Computed values

With r2SCAN, we obtain for RhPdKF₆ (space group Pmmm, No. 47) a formation energy from the elements of -1.92 eV atom⁻¹.

With r2SCAN, we obtain for GdRh3PdPb (space group R3m) a magnetic moment of 1.13 Bohr magnetons per atom.

With r2SCAN, we obtain for fct iron platinum a site magnetic moment (max.) of 3.29 Bohr magnetons, a magnetisation μ_0M of 1.49 T, a magnitude of the spin polarization at the Fermi level of 56 % and a FM stabilisation energy against the most favourable competing order of 24 meV per magnetic atom. Measurements on FePt (P4/mmm) find an ordered moment of 2.8 μB (for Fe, by neutron diffraction, on a bulk sample) and a net moment of 1.7 μB/atom.

Calculations on CaCo2O4 (space group I-4) with PBE yield a volume per atom of 12.9 Å^3/atom.

Calculations on Pt₃Na₃Sb₂ (space group R3̄m, No. 166) with r2SCAN yield a formation energy from the elements of -0.48 eV atom⁻¹.

Calculations on CuCr2Se4 (space group Fd-3m) with r2SCAN+rVV10 yield a formation energy from the elements of -0.71 eV atom⁻¹.

Calculations on BiTl₂Na (space group P4/mmm, No. 123) with anisotropic Eliashberg theory in PBEsol yield an anisotropic Eliashberg T_c of 4.5 K.

With r2SCAN+D4, we obtain for AsHCl₂ (space group P2₁2₁2₁, No. 19) a calculated density of 2.77 g/cm³ and a signed distance to the hull of all other phases (positive above) of 53 meV atom⁻¹.

Calculations on manganese gallium selenide (MnGa₂Se₄) (space group I4̄, No. 82) with r2SCAN+rVV10 yield a bulk elastic modulus of 42 GPa. Experimentally, it has a bulk modulus of 44 GPa (low-pressure tetragonal phase, high-pressure X-ray diffraction).

Calculations on Be₃Tl₅F₁₁ (space group P3m1, No. 156) with r2SCAN+rVV10 yield a volume per atom of 16.7 Å^3/atom.

With r2SCAN, we obtain for SnZnCa (space group P6₃mc, No. 186) a volume per atom of 23.6 Å^3/atom. When it is measured, the volume is 23.86 Å³/atom (diffraction).

Calculations on Rb2PbCrBr6 (space group P-1) with r2SCAN+rVV10 yield a volume per atom of 32.2 Å^3/atom.

Calculations on Co₃F₈ (space group C2/m, No. 12) with r2SCAN+U yield a calculated bandgap energy of 1.16 eV.

Calculations on silicon pyrophosphate (SiP₂O₇) (space group R3̄, No. 148) with r2SCAN yield a volume per atom of 11.6 Å^3/atom. In experiments on SiP2O7 (P21/c), the volume is 10.88 Å³/atom (diffraction).

With r2SCAN, we obtain for InAg₄Sr (space group P6̄m2, No. 187) a magnetic moment of 0.00 Bohr magnetons per atom.

Calculations on molybdenum diphosphide (MoP₂) (space group Cmc2₁, No. 36) with PBE yield a volume per atom of 14.8 Å^3/atom.

With HSE06, we obtain for BiMgK (space group P4/nmm, No. 129) a calculated lowest direct bandgap of 0.98 eV, a calculated density of 4.47 g/cm³ and a signed distance to the hull of all other phases (positive above) of -144 meV atom⁻¹. When BiMgK (P4/nmm) is measured, the band gap is 0.02 eV (single crystal, 5.2 K, scanning tunnelling spectroscopy).

Calculations on ZnNiPt2O6 (space group Cmmm) with r2SCAN yield a volume per atom of 10.6 Å^3/atom.

With r2SCAN, we obtain for CuPt₄RhFe₂ (space group P4mm, No. 99) a site magnetic moment (max.) of 3.31 Bohr magnetons, a magnetisation μ_0M of 0.92 T, a magnitude of the spin polarization at the Fermi level of 32 % and a FM stabilisation energy against the most favourable competing order of 8 meV per magnetic atom.

Calculations on Fe₇O₁₀ (space group C2/m, No. 12) with r2SCAN+U yield a site magnetic moment (max.) of 3.96 Bohr magnetons, a magnetisation μ_0M of 0.37 T and a FM stabilisation energy against the most favourable competing order of -178 meV per magnetic atom.

With PBE, we obtain for AlLiSiS₄ (space group I4̄, No. 82) a magnetic moment of 0.00 Bohr magnetons per atom.

With PBE, we obtain for AuAgBr₂ (space group P2₁/c, No. 14) a volume per atom of 34.3 Å^3/atom.

With RPBE, we obtain for Fe₄KSe₄ (space group Amm2, No. 38) (compare: mixture) a V_0 (RPBE) of 25.94 Å^3/atom, a ΔE_f (RPBE) of -0.445 eV atom⁻¹ and a maximum local magnetic moment (RPBE) of 2.95 Bohr magnetons.

Calculations on FeCo₂Ba₃O₈ (space group P3m1, No. 156) with r2SCAN+U (remark: the magnetic order is undecided) yield a magnetic moment of 0.14 Bohr magnetons per atom.

With r2SCAN+U, we obtain for FeNaK₃Cl₆ (space group P2₁/m, No. 11) a calculated lowest direct bandgap of 3.32 eV.

Calculations on thallium metaborate (TlBO₂) (space group P2₁, No. 4) with r2SCAN+rVV10 yield a calculated bandgap energy of 3.13 eV.

Calculations on CrNaRbO₄ (space group P6₃, No. 173) with r2SCAN+rVV10 yield a bulk elastic modulus of 28 GPa.

With r2SCAN+rVV10, we obtain for K₆Si₂OS₆ (space group P2₁/c, No. 14) a magnetic moment of 0.00 Bohr magnetons per atom.

With r2SCAN, we obtain for Ni₂NpGe₂ (space group I4/mmm, No. 139) a calculated density of 10.28 g/cm³, a cohesion energy of 4.86 eV atom⁻¹ and a density of states at the Fermi level of 0.73 per eV per atom.

Calculations on bismuth selenobromide (BiSeBr) (space group Pnma, No. 62) with r2SCAN yield a calculated bandgap energy of 1.95 eV. As measured, it has an optical gap of 1.54 eV (light polarised E perpendicular to c).

Calculations on BaMn5Sb4 (space group I-4m2) with r2SCAN+rVV10 yield a magnetization allowing for noncollinear spins of 0.11 T and an energy gain of the most stable spin configuration, collinear or otherwise, over ferromagnetic alignment of 297 meV per magnetic atom.

With r2SCAN, we obtain for LuMnSi2 (space group Cmcm) a volume per atom of 16.0 Å^3/atom.